hexagonal ScIrAs (space group No. 189), S_As (next to 6 Ir and 3 Sc), with 16.7% sulfur / r2SCAN meta-GGA / a 6.466 angstrom / unit cell dimension c 4.049 angstrom / average of the 9 shortest interatomic distances from the doping site 2.621 angstrom / relative change in volume per atom 0.168 %
rutile GeO2 (space group P42/mnm) / r2SCAN meta-GGA / a 4.414 angstrom / unit cell dimension c 2.878 angstrom; vs expt.: a = 4.395, c = 2.86 Å (X-ray diffraction)
monoclinic GeSi5 (space group No. 10) / GGA-PBE / a 6.751 angstrom / length of lattice vector b 3.898 angstrom / unit cell dimension c 9.532 angstrom
monoclinic ordered WSe1.25Te0.75 (space group No. 6), Ta_W (site 2 of 4), substitution level 1/8 / rVV10 / a 5.983 angstrom / length of lattice vector b 3.468 angstrom / unit cell dimension c 13.61 angstrom / average of the 6 shortest interatomic distances from the doping site 2.668 angstrom / relative change in volume per atom 0.560 %
tetragonal ordered Mg0.75Cd0.25O (space group No. 123), F_O (site 2 of 3), (001)-oriented, in-plane biaxial strain of -1%, 1 of 16 sites doped / GGA-PBEsol / a 4.352 angstrom / unit cell dimension c 4.516 angstrom / average of the 6 shortest interatomic distances from the doping site 2.297 angstrom / relative change in volume per atom 1.906 %
trigonal MgNi2O3 (space group No. 164) / GGA-PBEsol / a 2.958 angstrom / unit cell dimension c 7.002 angstrom / theoretical density 5.935 g cm⁻³ / average nearest-neighbour interatomic distance 2.065 angstrom / min. internuclear distance 2.055 angstrom
CdZn2In2O6 (space group R3m), Ga substituting for Zn (site 1 of 2), 25% Ga / GGA-PBEsol / a 3.428 angstrom / unit cell dimension c 43.62 angstrom / average of the 4 shortest interatomic distances from the doping site 1.963 angstrom / relative change in volume per atom -0.304 %
zircon (ZrSiO4) / GGA-PBEsol / a 6.618 angstrom / unit cell dimension c 5.986 angstrom / theoretical density 4.644 g cm⁻³ / average nearest-neighbour interatomic distance 1.715 angstrom / min. internuclear distance 1.633 angstrom; vs expt.: a = 6.604, c = 5.979 Å (zircon, powder, synthetic, undoped, X-ray diffraction), density 4.7 g/cm³ (zircon, 298 K)
monoclinic Ga2S3 (space group Cc) / GGA-PBE / a 11.45 angstrom / length of lattice vector b 6.565 angstrom / unit cell dimension c 7.149 angstrom / theoretical density 3.400 g cm⁻³ / average nearest-neighbour interatomic distance 2.287 angstrom / lattice angle β of the conventional cell 121.1 degrees; vs expt.: a = 11.127, b = 6.412, c = 7.038 Å (monoclinic alpha'-Ga2S3, 300 K, powder XRD, on the paper's own axes), density 3.7 g/cm³ (monoclinic, 298 K)
trigonal calcium nitride hydride (space group No. 164) / GGA-PBE / a 3.506 angstrom / unit cell dimension c 6.167 angstrom
rhombohedral Zr4CN3 (space group No. 166), O_N (site 2 of 2), with 16.7% oxygen / GGA-PBEsol / a 3.245 angstrom / unit cell dimension c 31.66 angstrom / average of the 6 shortest interatomic distances from the doping site 2.309 angstrom / relative change in volume per atom -0.039 %
monoclinic Bi2SeS2 (space group No. 6) / PBE+D3(BJ) / a 7.019 angstrom / length of lattice vector b 4.057 angstrom / unit cell dimension c 9.567 angstrom / theoretical density 7.046 g cm⁻³ / average nearest-neighbour interatomic distance 2.796 angstrom / lattice angle β of the conventional cell 103.9 degrees